Computed values

According to r2SCAN+U, Ba2SmMoO6 (space group C2/m) has a formation energy per atom of -3.03 eV per atom.

At the r2SCAN+U level, rhombohedral Ni2ScSbO6 (space group R3, no. 146) shows a mass density of 5.81 g/cm3 and a signed distance to the hull of all other phases (positive above) of -3 meV atom⁻¹.

According to PBE, tetragonal ThInSn (space group I41/amd, no. 141) has a formation energy per atom of -0.45 eV per atom.

According to r2SCAN+rVV10, ilmenite-type NiMnO3 (space group R-3) has a mean atomic volume of 9.2 Å3/atom.

At the r2SCAN+rVV10 level, orthorhombic Cs2GdCl5 (space group Cmcm, no. 63) (remark: the crystal is unstable) shows an energy change on hydrolysis to give HCl of -0.34 eV per H₂O.

At the r2SCAN level, monoclinic KLiCoO2 (space group P21/c, no. 14) shows a mean atomic volume of 13.2 Å3/atom.

At the r2SCAN level, monoclinic Li2Y2Co15 (space group C2/m, no. 12) shows a total magnetic moment per atom of 1.29 μB per atom.

At the r2SCAN level, rhombohedral Co6H (space group R-3, no. 148) shows a total magnetic moment per atom of 1.49 μB per atom.

According to r2SCAN+rVV10, orthorhombic LuTeF (space group Cmcm, no. 63) has a formation energy per atom of -2.80 eV per atom.

At the r2SCAN level, tetragonal Mg13Ni2Pb2 (space group I4/mmm, no. 139) shows a mass density of 3.91 g/cm3, a signed distance to the hull of all other phases (positive above) of 33 meV atom⁻¹, an energy of cohesion of 2.26 eV per atom and a density of states at the Fermi level of 0.29 per eV per atom.

According to r2SCANh, triclinic Mg2SnP2Te (space group P1, no. 1) has a total magnetic moment per atom of 0.00 μB per atom.

According to r2SCAN+rVV10, cubic Rb2CdPdCl6 (space group Fm-3m, no. 225) has a mass density of 3.82 g/cm3 and an energy of cohesion of 3.10 eV per atom.

At the r2SCAN+rVV10 level, orthorhombic Cu2GeSe2S (space group Imm2, no. 44) shows a mass density of 5.35 g/cm3, a signed distance to the hull of all other phases (positive above) of 32 meV atom⁻¹, an energy of cohesion of 3.77 eV per atom and a density of states at the Fermi level of 0.15 per eV per atom.

At the r2SCAN+U level, tetragonal potassium tetrafluoroferrate(III) (space group I41/a, no. 88) shows a total magnetic moment per atom of 0.00 μB per atom.

According to r2SCAN, ScTiO3 (space group R32) has a mean atomic volume of 11.1 Å3/atom.

According to r2SCAN, orthorhombic K2PtSbAs (space group Amm2, no. 38) (nonmagnetic calculation) has a formation energy per atom of -0.60 eV per atom.

According to r2SCAN+rVV10, orthorhombic NbReS2Br2 (space group Imm2, no. 44) has a mean atomic volume of 20.9 Å3/atom.

At the HSE06 level, monoclinic Na2Ga2O3 (space group C2/m, no. 12) shows a calculated minimum direct band gap of 3.74 eV.

According to r2SCAN+U+rVV10, Na2CuV2F14 (space group P21) has a mean atomic volume of 12.5 Å3/atom.

At the r2SCAN0 level, trigonal cesium hexafluorohafnate (space group P-3m1, no. 164) shows a calculated band gap of 10.89 eV.

According to r2SCAN, tetragonal sodium europium molybdate (space group I-4, no. 82) has a formation energy per atom of -2.48 eV per atom.

At the r2SCAN level, rhombohedral cesium hexafluoroaluminate (space group R-3, no. 148) shows a mean atomic volume of 19.9 Å3/atom. When Cs3AlF6 (Fm-3m) is measured, the volume is 20.26 Å³/atom (diffraction).

According to HSE06, cubic KUO3 (space group Pm-3m, no. 221) has a formation energy per atom of -3.17 eV per atom. As measured, KUO3 (Pm-3m) has a formation enthalpy of -1522.9 kJ/mol (powder, 298.15 K, solution calorimetry).

At the r2SCAN level, L10 CrPt (space group P4/mmm) shows a mean atomic volume of 14.3 Å3/atom.

According to PBE, orthorhombic FeRu3Ir4 (space group Cmmm, no. 65) has a formation energy per atom of -0.03 eV per atom.

According to PBE, orthorhombic MnHfTiO5 (space group Cmc21, no. 36) has a total magnetic moment per atom of 0.00 μB per atom.

At the PBE level, monoclinic MnSbS2Br (space group C2/m, no. 12) shows a formation energy per atom of -0.50 eV per atom.

At the PBE level, cubic Ce3HgN (space group Pm-3m, no. 221) shows a total magnetic moment per atom of 0.48 μB per atom.

At the PBEsol level, tetragonal YbBiO4 (space group I41/a, no. 88) shows an E_g (PBEsol, f bands excluded, Hubbard-I valence) of 0.9 eV.

At the PBE level, tetragonal CeTi2Si2 (space group I4/mmm, no. 139) shows a calculated band gap of 0.00 eV.

At the r2SCAN level, monoclinic Cu9O8 (space group P2/m, no. 10) shows a formation energy per atom of -0.65 eV per atom.

At the PBE level, tetragonal Mn2PtGa (space group I-4m2) shows a maximum on-site magnetic moment of 3.29 μ_B, a magnetization of 0.18 T, a magnitude of the spin polarization at the Fermi level of 11 % and an E(lowest non-FM order) − E(FM) of -264 meV per magnetic atom.